First-principles data

barium zirconium oxide [I4/mcm], (001) in-plane biaxial strain of +1.5% by GGA-PBEsol (remark: without LO-TO splitting) -> maximum zone-center phonon frequency (no LO-TO splitting) 778 cm^-1 [measured: unstrained BaZrO3 (cubic perovskite, Pm-3m): highest zone-centre phonon 516 cm⁻¹ (single crystal, infrared reflectivity with Kramers-Kronig analysis)]
Al5As2P3 [R3m], -0.75% biaxial strain in the (0001) plane by HSE -> calculated smallest valence-to-conduction band gap at the same k-point 2.999 eV, elastic strain energy 1.435 meV atom⁻¹, average in-plane stress (tensile positive) -1.443 GPa
MgBi2O6 [C2/m] by HISS+SOC -> cell volume per atom 13.2 Å³ per atom
Hf3Ga5 [Pmmm] by DFT-LDA -> cell volume per atom 16.7 Å³ per atom
YNiBi [P63/mmc] by GGA-PBEsol -> calculated electronic band gap 0.00 eV
Pd3Bi [Pmmn], on the lattice of Pd3Sn by r²SCAN -> lowest optical phonon frequency at Γ (imaginary shown as negative) 66.85 cm^-1
Ca2AlNbO6 [I4/m] by Hartree-Fock -> cell volume per atom 11.2 Å³ per atom
VMoP2 [Imm2] by HSE -> calculated electronic band gap 0.00 eV